First-principles data

compound & space group & system & method & remark & result & experimental value \\
\hline
Pd$_4$In$_3$Al & P4/mmm & (1 1 0) facet, 4.4 Å thick & DFT (r2SCAN) & - & surface formation energy 1.0 J/m^2 & - \\
Na$_3$NbSe$_4$ & I-43m & (0 0 1) facet, 11.0 Å thick & AM05 & - & electron affinity χ 4.2 eV & - \\
HfCo$_6$Si$_6$ & P6/mmm & (10-11) facet, 3.7 Å thick & DFT (PBEsol) & - & mean density of states in a window of roughly ±0.2 eV centred on E$_F$ 0.967 states/eV per atom & - \\
Mg$_2$InAl$_3$O$_8$ & C2/m & neutral O vacancy (next to 1 Al), 28-atom simulation cell, with respect to the elemental phases & AM05 & doubtful: it includes the strain energy of another functional's geometry & E$_f$ 5.0 eV & - \\
Hf5In & P4/mmm & neutral In vacancy, 24-atom cell & DFT (r2SCAN) & - & mean density of states in a window of roughly ±0.4 eV centred on E$_F$ 1.060 states/eV per atom & - \\
Nb2Sn & I4/mmm & - & DFT (r2SCAN) & - & mean density of states in a window of roughly ±0.2 eV centred on E$_F$ 0.438 states/eV per atom; average Fermi velocity 4.712 10⁵ m/s & - \\
TiCu3O4 & P2/m & neutral O vacancy (3-fold site), 32-atom cell & DFT (PBEsol) & - & mean density of states in a window of roughly ±0.4 eV centred on E$_F$ 0.296 states/eV per atom; near-E$_F$ spin polarization -22.02 %; net spin magnetisation per cell 2 μ_B; largest on-site spin moment 0.516 μ_B & - \\
LaTa$_2$Ir$_2$ & I4/mmm & - & BLYP & doubtful: it includes the strain energy of another functional's geometry & heat of formation -0.7 eV atom⁻¹ & - \\
CaS$_2$O$_6$ & R3 & sheet, thickness of 2 layers & rVV10 & - & cleavage energy 0.2 J/m^2 & - \\
BiGaTeO$_6$ & P312 & Zn-on-Ga substitution, substitution level 1/6 & DFT (r2SCAN) & - & substitution energy 2.8 eV & - \\
In3Al2P4Sb & Cm & neutral In vacancy (site 3 of 3), 30-atom cell & DFT (r2SCAN) & doubtful & net spin magnetisation per cell 1 μ_B & - \\
K2NaSbCl6 & R3 & neutral antisite antimony on the chlorine sublattice (Sb(Cl)) (site 1 of 2), periodic cell with 30 atoms & DFT (PBEsol) & - & computed widest gap in the density of states around E$_F$ 1.107 eV; computed ε(lowest unoccupied) − ε(highest occupied) 1.107 eV & - \\
Ge$_2$STe & P2$_1$/m & (1 1 0) facet, 16.4 Å thick & hybrid DFT (HSE06) & - & electron affinity χ 4.1 eV & - \\
Sc$_3$Pd$_2$In$_3$ & P-62m & - & DFT (r2SCAN) & - & mean density of states in a window of roughly ±0.4 eV centred on E$_F$ 0.546 states/eV per atom & - \\
In$_2$GaAlN$_2$P$_2$ & P1 & - & MACE-MPA-0 (machine-learned potential) & - & mean atomic volume 18 A^3/atom & - \\
MgBi$_4$O$_8$ & P-1 & N-on-O substitution (next to 3 Bi), substitution level 1/16 & PBEsol+D3(BJ) & doubtful: it includes the strain energy of another functional's geometry & substitution energy 4.0 eV & - \\
ScNi$_4$Cu & F-43m & neutral Ni vacancy, 24-atom simulation cell, with respect to the elemental phases & hybrid DFT (HSE06) & doubtful: it includes the strain energy of another functional's geometry & E$_f$ -0.8 eV & - \\
Pb2HgS3 & C2/m & (100) surface, 12.0 Å film & hybrid DFT (HSE06) & - & computed band gap 1.8 eV & - \\
ZnHg3Ge2Te8 & C2 & - & DFT (r2SCAN) & - & mixing enthalpy with respect to I-4 Hg$_2$GeTe$_4$ and I-4 Zn$_2$GeTe$_4$ 9.261 meV per atom & - \\
NbVMo$_3$ & Cmcm & (0 0 1) facet, 8.8 Å thick & hybrid DFT (HSE06) & - & computed band gap 0.0 eV & - \\
Fr$_8$Hg$_2$AsP$_3$ & Pm & - & PET-MAD-S 1.6 (machine-learned potential) & - & bulk modulus K 16 GPa & - \\
ε-indium monoselenide & - & Mo-on-Se substitution (site 1 of 2), substitution level 1/16 & TASK & - & net spin magnetisation per cell 4 μ_B; largest on-site spin moment 3.433 μ_B & - \\
Mg2Cd3Se5 & Cm & Bi substituting for Se (site 1 of 5), 1 in 15 & r2SCAN+D3(BJ) & - & net spin magnetisation per cell 1 μ_B; largest on-site spin moment 0.290 μ_B & - \\
YWN$_3$ & Ama2 & (1 0 0) facet, 5.6 Å thick & r2SCAN+SOC & - & electron affinity χ 2.5 eV & - \\
ThIn$_2$PbTe$_4$ & P2/m & Tl-on-In substitution (site 1 of 2), substitution level 1/8 & hybrid DFT (HSE06) & doubtful: it includes the strain energy of another functional's geometry & substitution energy -0.4 eV & - \\
WMo5N3 & P3m1 & neutral Mo vacancy (site 1 of 5), 36-atom cell & DFT (r2SCAN) & - & mean outward relaxation of the nearest neighbours around the defect 0.010 angstrom; maximum host-atom displacement 0.086 angstrom & - \\
Sc3PdGa2 & - & (101) film, about 9 Å thick ({310} on the underlying cubic axes) & MS-PBEl & - & electron work function 3.5 eV & - \\
Ga$_5$Sb$_3$Se$_3$ & Pmm2 & - & mTASK & doubtful & conduction-band effective mass 0.22 m_0 & - \\
magnesium hexafluorotitanate (MgTiF$_6$) & Fm-3m & Bi-on-Mg substitution, substitution level 1/4 & DFT (PBEsol) & - & net spin magnetisation per cell 1 μ_B; largest on-site spin moment 0.250 μ_B & - \\
Sr$_2$LuNbO$_6$ double perovskite & - & neutral Lu vacancy, 40-atom simulation cell, with respect to the elemental phases & PET-OMat-S+D3(BJ) (machine-learned potential) & - & E$_f$ 13.7 eV & - \\
WAlO4 & P21/c & - & DFT (r2SCAN) & - & mean atomic volume 10 A^3/atom & WAlO4 (C2/m): volume = 9.78 Å³/atom (diffraction) \\
TiPd$_4$Au$_3$ & C2/m & In-on-Au substitution (next to 4 Au and 8 Pd), substitution level 1/12 & DFT (r2SCAN) & - & substitution energy -1.2 eV & - \\